First-principles data

At the DFT (LDA) level, tetragonal MnN (under biaxial strain of +2.4% in the (001) plane, other dimensions fixed) shows a net moment of 0.00 μB/atom. At the DFT-r2SCAN level, trigonal CrW2Si2C5 [P3m1, #156] (at the lattice parameters of W2HfSi2C5) shows a net moment of 0.20 μB/atom. In experiments on CoNi (alloy, Fm-3m), the saturation moment per atom is 1.235 μB (magnetic induction). According to r2SCAN+rVV10, orthorhombic CoNi [Fddd, #70] has a net moment of 1.27 μB/atom. According to DFT-r2SCAN, tetragonal CoLuPO [P4/nmm, #129] (biaxially strained by -0.75% in the (001) plane) has a net moment of 0.12 μB/atom. According to HLE17, tetragonal MoFr2OBr5 [I4mm, #107] (at the lattice parameters of Fr2MoOCl5) has a net moment of 0.11 μB/atom. Experiment gives unstrained Co (P63/mmc) a saturation moment per atom of 1.72 μB (bulk). According to mBEEF, alpha-Co [P63/mmc, #194] (-2% [1-100] uniaxial strain) (remark: doubtful: this method may have relaxed the cell to another structure than the given one) has a net moment of 1.93 μB/atom. According to DFT-HSE06, rhombohedral Al3CuTi2 [R-3m, #166] (under biaxial strain of +2.25% in the (11-20) plane, other dimensions fixed) has a net moment of 0.32 μB/atom. At the DFT (LDA) level, orthorhombic Mo2TiVTe8 [Pmm2, #25] shows a net moment of 0.02 μB/atom. According to r2SCAN+rVV10, monoclinic AuCrSe4 [P2/m, #10] has a net moment of 0.00 μB/atom. According to r2SCAN+SOC, cubic IrMn3 [Pm-3m, #221] (remark: doubtful: the cells may be in different spin or electronic states, so their differences needn't come from the stated change) has a net moment of 0.98 μB/atom. According to DFT-PBEsol, monoclinic VCsS2 [C2/c, #15] (uniaxial [010] strain of -3%, laterally clamped) has a net moment of 0.09 μB/atom. At the r2SCAN+SOC level, CsReCl6 [R-3] shows a net moment of 0.24 μB/atom. At the DFT-HSE06 level, tetragonal MnPrSi [P4/nmm, #129] (at the lattice parameters of PrRhSi) shows a net moment of 1.90 μB/atom. At the MS2 level, tetragonal ordered Al3Mo0.5W0.5Co2 [I4/mmm, #139] shows a net moment of 0.18 μB/atom. According to r2SCAN+rVV10, tetragonal Fe2Sr2OS2Cl2 [I4/mmm, #139] has a net moment of 0.89 μB/atom. According to DFT-r2SCAN, trigonal TiHfWO6 [P312, #149] has a net moment of 0.22 μB/atom. At the DFT-r2SCAN level, orthorhombic Ir3Fe [Fmmm, #69] shows a net moment of 0.89 μB/atom. At the DFT (LDA) level, hexagonal BiTiS2 [P-6m2, #187] (under +5.4% shear between [11-20] and [0001]) shows a net moment of 0.00 μB/atom. At the HISS level, ScSbMn2O6 [R3] (remark: not the ground state) shows a net moment of 1.00 μB/atom. According to r2SCAN-L, hexagonal AlCu2Mo [P63/mmc, #194] has a net moment of 0.27 μB/atom. At the HSEsol level, tetragonal MnBaSb [P4/nmm, #129] (remark: not the ground state) shows a net moment of 1.37 μB/atom. At the DFT-r2SCAN level, CrFeCoPb [F-43m] (remark: doubtful: the cells may be in different spin or electronic states, so their differences needn't come from the stated change) shows a net moment of 1.36 μB/atom. When CoMn2Ge (F-43m) is measured, the saturation moment per atom is 0.7475 μB (polycrystal, 5 K, SQUID). At the MS-PBEl level, cubic CoMn2Ge [F-43m, #216] shows a net moment of 2.00 μB/atom. According to DFT-PBEsol, NiCN2 [R-3m] (-1.5% biaxial strain in the (0001) plane) has a net moment of 0.00 μB/atom.